Simulation summary

| formula | space group | system | theory | remark | result | experiment |
|---|---|---|---|---|---|---|
| Ga5Si | C2/c | - | r²SCAN | - | net magnetic moment 0.00 μB/atom | - |
| Hf3Fe3Ga2Si | P-62m | - | r²SCAN | - | formation energy -0.46 eV/atom | - |
| K3Tm(PO4)2 | P21/m | - | r²SCAN | 4f moments left out | net magnetic moment 0.00 μB/atom | - |
| SrCrCoPdP3 | Pc | - | r²SCAN | - | volume 17.0 Å³/atom | - |
| Mg2InO4 | Cm | - | r²SCAN | - | density 4.86 g/cm³; energy above competing phases 99 meV/atom; cohesive energy 4.72 eV/atom; states at Fermi level 0.13 per eV per atom | - |
| ThVN3 | Pm-3m | - | r²SCAN | - | volume 11.4 Å³/atom | - |
| AlWO2Cl4 | Cmcm | - | r2SCAN+U+rVV10 | the magnetic order is undecided | net magnetic moment 0.12 μB/atom | - |
| MoCrC2 | Pmm2 | - | GGA-PBEsol | - | volume 9.2 Å³/atom | - |
| Fe3ScO6 | R32 | - | HSE | - | volume 10.4 Å³/atom | - |
| V3MnNi8 | Fmmm | - | r²SCAN | - | volume 11.1 Å³/atom | - |
| TaPt | Pmma | - | r²SCAN | - | centre of the filled Pt d states -4.44 eV | - |
| FeZrO4 | P2_1/c | - | r2SCAN+U | - | computed least direct gap 1.23 eV | - |
| NaMn6N9 | P-62m | - | r²SCAN | - | shear modulus 31 GPa; Young's modulus 81 GPa | - |
| Cu2TiO3(SeO3) | P-1 | - | r2SCAN+rVV10 | - | density 4.71 g/cm³; energy above competing phases 84 meV/atom; cohesive energy 4.80 eV/atom | - |
| Au2TaSbO6 (001) | C2/m | - | r²SCAN | - | surface energy 0.83 J/m2 | - |
| HfSi3 | I4/mmm | - | r²SCAN | - | density 7.05 g/cm³; energy above competing phases 389 meV/atom; cohesive energy 5.13 eV/atom; states at Fermi level 0.43 per eV per atom | - |
| Mn2GaGe | I4/mmm | double counting: fixed, kelvin: 600 | r2SCAN+DMFT at 600 K with a fixed double counting, paramagnetic | - | paramagnet's gap by DMFT 0.0 eV; paramagnet's largest lasting local moment along one axis by DMFT 2.98 μB; largest instantaneous local moment along one axis by DMFT 3.27 μB | - |
| MoMn5C3 (11-1) | Cm | - | r²SCAN | - | surface energy 1.95 J/m2 | - |
| K2Na2VMo3O12 | Fmmm | (011) surface | r²SCAN | perhaps lowered by a distortion | surface energy 0.66 J/m2 | - |
| Cu5TeS4 | R-3m | - | r2SCAN+rVV10 | - | formation energy -0.23 eV/atom | - |
| Nb3Mo2C | P4/nmm | - | r²SCAN | - | net magnetic moment 0.00 μB/atom | - |
| Heusler Pd2MnIn (110) | - | - | r²SCAN | - | surface energy 1.20 J/m2 | - |
| TaS3 | P21/m | no spin | r²SCAN | - | volume 19.6 Å³/atom | TaS3 (C2/m): volume 19.46 Å³/atom (293 K, diffraction) |
| Hf4Mo5Mn3 | P-6m2 | - | r²SCAN | - | net magnetic moment 0.00 μB/atom | - |
| PtGaSi2 | R-3m | - | r²SCAN | - | formation energy -0.38 eV/atom | - |
| AuCr2SbO4 | P3 | - | r2SCAN+U+rVV10 | - | volume 13.6 Å³/atom | - |
| SiO2 | I-42d | - | HSE | - | computed band gap 7.71 eV | SiO2 (amorphous, fused silica): band gap 8.9 eV |
| NbCo2CdP3 | Pm | - | r2SCAN+rVV10 | - | volume 14.9 Å³/atom | - |
| Hg2CdO2 | R-3m | - | r²SCAN | - | volume 18.8 Å³/atom | - |
| CdCl2-type NiCl2 | - | - | r2SCAN+U+rVV10 | - | bulk modulus 31 GPa | bulk modulus 25.3 GPa |
| RuTaO5 | P2/c | - | r2SCAN+rVV10 | - | formation energy -2.08 eV/atom | - |
| LaAu3S3 | P2/c | - | r2SCAN+rVV10 | - | volume 25.1 Å³/atom | - |